TiAsCl [P3m1], +3% biaxial strain in the (0001) plane
functional: GW (G0W0 from PBE)
calculated smallest direct gap: 1.591 eV

NaCuH₂S₂ [C2]
functional: GGA-PBE
energy of formation: -0.38 eV per atom

CuZrWO6 [P42nm]
functional: GGA-PBEsol
lattice constant a: 4.769 Å
lattice constant c: 9.108 Å
density: 6.967 g/cm³
mean distance to the nearest neighbour: 1.949 Å
shortest distance from O to its first shell of neighbours: 1.888 Å
longest distance from O to its first shell of neighbours: 2.108 Å

VWN₂ [P4/mmm]
functional: GGA-PBE
density: 11.28 g/cm³
mean distance to the nearest neighbour: 2.122 Å
lattice constant a: 3.019 Å
lattice constant c: 4.244 Å
mean distance from the V site to its 6 nearest neighbours: 2.131 Å

W₂Mo₂SSe₇ [Pm], +4.5% biaxial strain in the (001) plane, other dimensions held
functional: r2SCAN+D3(BJ)
mean distance to the nearest neighbour: 2.531 Å
shortest distance from S to its first shell of neighbours: 2.441 Å
longest distance from S to its first shell of neighbours: 2.454 Å

Li₆NBr₃ [I4/m], -1.5% uniaxial strain along [100]
functional: GGA-PBE
remark: doubtful
hole mass (harmonic mean over directions): 2.356 m_e

GaAlN₂ [R-3m]
functional: GGA-PBEsol
lowest optical phonon at the zone centre (negative if imaginary): 195.6 cm⁻¹
mean electronic relative permittivity: 6.321
long-wavelength refractive index (mean over directions): 2.514
birefringence (extraordinary less ordinary index): 0.012
expt.: Al0.5Ga0.5N (alloy, P63mc): electronic permittivity = 4.4 (film, in the basal plane, infrared ellipsometry)

Sc2YN3 [I4/mmm], +1.6% biaxial strain in the (001) plane
functional: GGA-PBEsol
density of states within about 0.2 eV of the Fermi level: 0.023 states/eV per atom
energy relative to the unstrained cell: 7.786 meV/atom
mean in-plane stress, positive in tension: 6.233 GPa

ReTeMoO9 [Amm2]
functional: GGA-PBE
volume: 15.8 Å³ per atom

BiVBr₆, two-dimensional crystal, +2% uniaxial strain along a shortest lattice vector
functional: GGA-PBE
net moment: 0.25 μB per atom

NbTi2O6 [P-3m1]
functional: PBE+U
remark: doubtful: the average over energy may be far from the value at the Fermi level itself, and can even change the other way
density of states within about 0.2 eV of the Fermi level: 0.539 states/eV per atom

Y2Ti2O5Te2 [I4/mmm], at 4 GPa
functional: r²SCAN
volume: 17.1 Å³ per atom